Hf4SiP (I422, No. 97) / DFT-PBEsol / N(E) within ~0.2 eV of EF: 0.336 states/eV per atom / G_Hill: 111.4 GPa / VRH Young's modulus: 269.7 GPa / single-crystal elastic constant C11: 292.3 GPa / single-crystal elastic constant C12: 94.86 GPa / single-crystal elastic constant C13: 84.52 GPa
V3Ti2C4 (C2/m, No. 12) / BLYP (remark: doubtful: it includes the strain energy of another functional's geometry) / E_f: -0.70 eV/atom
Ga2Ir2La (I4/mmm, No. 139) / AM05+U / mean atomic volume: 18.3 A^3/atom
chalcostibite CuSbS2, -2.4% biaxial strain in the (001) plane / DFT-HSE06 / mean atomic volume: 20.5 A^3/atom; vs experiment: unstrained CuSbS2 (Pnma): volume 20.69 Å³/atom (diffraction)
GeSi5 (I-4m2), -1% uniaxial strain along [110] / DFT-r2SCAN / average Poisson strain: 0.271 %
Sc2LiNaTe4 (I-4, No. 82) / HSE06+BSE / Eb (lowest direct exciton): 0.687 eV / energy of the lowest optically active exciton: 2.283 eV
Pt3SnS8 (C2/m, No. 12) / rVV10 / theoretical bandgap: 0.48 eV
Sn6Si3Ge (R3m, No. 160), +1% uniaxial strain along [11-20] / GFN1-xTB (tight binding) / strain energy per atom: 0.410 meV/atom / uniaxial tensile stress (negative in compression): 0.483 GPa
Tl3BO3 (P63/m, No. 176) / DFT-HSE06 / theoretical Eg^dir: 2.250 eV
AlGaB3N5 (R3m, No. 160), at 20 GPa / DFT-PBEsol / mean atomic volume: 7.3 A^3/atom
Al5Zr4B3 (P-6m2, No. 187) / TM / mean atomic volume: 15.0 A^3/atom
Ag8TeSe3 (P1, No. 1) / PET-OMAD-S+D3(BJ) (machine-learned potential) (remark: doubtful: it relaxed to a cell whose proportions differ from the given one's by over 8%) / E_f: -0.01 eV/atom
CrVMoTaC2 (P4mm, No. 99) / PBEsol+DMFT / theoretical bandgap: 0.00 eV
BaAuSn (Imm2) / PET-OMat-S (machine-learned potential) / wavenumber of the lowest-lying optical phonon at the Brillouin zone centre (negative if imaginary): 40.98 cm^-1
Sr2CuAg (P4/mmm) / DFT-HSE06 (remark: without LO-TO splitting) / highest-frequency Γ mode without LO–TO splitting: 113 cm^-1
Hg5MgSe4Te2 (P3m1, No. 156), +2% biaxial strain in the (0001) plane, other dimensions held / DFT-PBEsol (remark: without LO-TO splitting) / highest-frequency Γ mode without LO–TO splitting: 227 cm^-1
CsAuF6 (R-3m), +1% biaxial strain in the (0001) plane / DFT-r2SCAN / wavenumber of the lowest-lying optical phonon at the Brillouin zone centre (negative if imaginary): -35.72 cm^-1
In4Se3S (R3m), +1% biaxial strain in the (0001) plane / r²SCAN+D3(BJ) / wavenumber of the lowest-lying optical phonon at the Brillouin zone centre (negative if imaginary): 18.95 cm^-1
Pb2C (I-4m2, No. 119) / DFT-HSE06 / mean atomic volume: 24.6 A^3/atom
Sn3Si7 (R3m, No. 160) / GFN1-xTB (tight binding) / bulk modulus: 66 GPa
PNO2F6 (C2/m, No. 12) / r²SCAN+D3(BJ) / E_f: -1.97 eV/atom
ZrHfO4 (C2/m, No. 12) / DFT-r2SCAN (remark: without LO-TO splitting) / highest-frequency Γ mode without LO–TO splitting: 778 cm^-1
HfMgSb (P4/nmm, No. 129) / DFT-r2SCAN / electron-phonon resistivity at 300 K: 15.5 μΩ·cm
LiNbO3-type SnZnO3 (R3c, No. 161), +4.5% uniaxial strain along [1-100] / DFT-PBEsol (remark: doubtful) / εs: 18.2